DFT results

CCoN2 (P6_3/mmc), -1% biaxial strain in the (0001) plane
functional: PBEsol+DMFT
computed band gap: 0.0 eV

RhY3Zn2 (P4/mmm)
functional: vdW-DF3-opt1
electronic density of states near the Fermi level (within about 0.2 eV): 0.733 states/eV per atom

Ga3RhSr (I4mm)
functional: DFT (PBEsol)
V/N: 20 A^3/atom

Mo7Ti (Im-3m)
functional: r2SCAN+SOC
electronic density of states near the Fermi level (within about 0.2 eV): 0.468 states/eV per atom

Mn2OSe (P3m1), at 1 GPa
functional: N12
lowest optical phonon frequency at Γ (imaginary shown as negative): 149.5 1/cm

C4Nb2SiTi (P3m1)
functional: PET-OMat-S (machine-learned potential)
V/N: 13 A^3/atom

CaBaTi2O6 (Amm2)
functional: PET-OMAD-S (machine-learned potential)
V/N: 12 A^3/atom

GeSi3 (R3m)
functional: DFT (r2SCAN)
V/N: 21 A^3/atom

Sc3Si (Pm-3m)
functional: DFT (r2SCAN)
formation energy per atom: -0.4 eV per atom

InLiS2 (R3m)
functional: DFT (r2SCAN)
CBM effective mass: 0.21 m0

GaScSiZn (Pmmm)
functional: hybrid DFT (HSE06)
computed band gap: 0.0 eV

BiBr6CsIn2 (R3)
functional: hybrid DFT (HSE06)
remark: doubtful: two programs disagree under PBEsol
computed E_g^dir: 3.203 eV

AsBiPSbTi4 (P2/m)
functional: HISS+SOC
computed band gap: 0.0 eV

Mo2N2RuTi (Imm2)
functional: r2SCAN+SOC
V/N: 12 A^3/atom

Y5AsSb4 (I4/mmm)
functional: MACE-MPA-0 (machine-learned potential)
stiffness matrix element C44: 26.37 GPa
ν_H: 0.243
polycrystalline longitudinal sound velocity: 4.385 km/s
polycrystalline transverse sound velocity: 2.554 km/s
θ_D from the mean sound velocity: 274.4 K

Au2HfSr (P4/mmm), on the lattice of SrHfPd2
functional: DFT (r2SCAN)
lowest optical phonon frequency at Γ (imaginary shown as negative): 75.45 1/cm

Al5LaY4 (P4/mmm)
functional: AM05
electronic density of states near the Fermi level (within about 0.2 eV): 0.387 states/eV per atom

TaZnBi (I4/mmm)
functional: PET-OMat-S (machine-learned potential)
remark: without LO-TO splitting
highest phonon wavenumber at q = 0 (without LO–TO splitting): 169 1/cm

Mg2P3SbSi2 (C2), on the lattice of Mg2Si2P3As
functional: DFT (PBEsol)
remark: without LO-TO splitting
highest phonon wavenumber at q = 0 (without LO–TO splitting): 502 1/cm

CuMgRhY (F-43m)
functional: RPA@r2SCAN
formation energy per atom: -0.4 eV per atom

hcp Fe (P63/mmc), +0.75% biaxial strain in the (11-20) plane
functional: r2SCAN+rVV10
V/N: 10 A^3/atom
measured: unstrained Fe (Im-3m): volume 11.84 Å³/atom (diffraction)

AlAsSeSi (P3m1)
functional: r2SCAN+D4
harmonic average of the effective mass of holes over crystal directions: 0.402 m0

WSi3C4 (Amm2), -4.5% biaxial strain in the (001) plane
functional: GFN1-xTB (tight binding)
V/N: 11 A^3/atom

Ru5Cu (P-62m)
functional: DFT (r2SCAN)
electronic density of states near the Fermi level (within about 0.2 eV): 0.833 states/eV per atom
free-carrier plasma energy averaged over all directions: 4.388 eV
unscreened plasma energy in the basal plane: 4.278 eV
intraband plasma frequency ω_p (E ∥ c): 4.598 eV
bulk resistivity × MFP, directional mean: 9.840 10⁻¹⁶ Ω m²
ρλ figure of merit for basal-plane transport: 10.57 10⁻¹⁶ Ω m²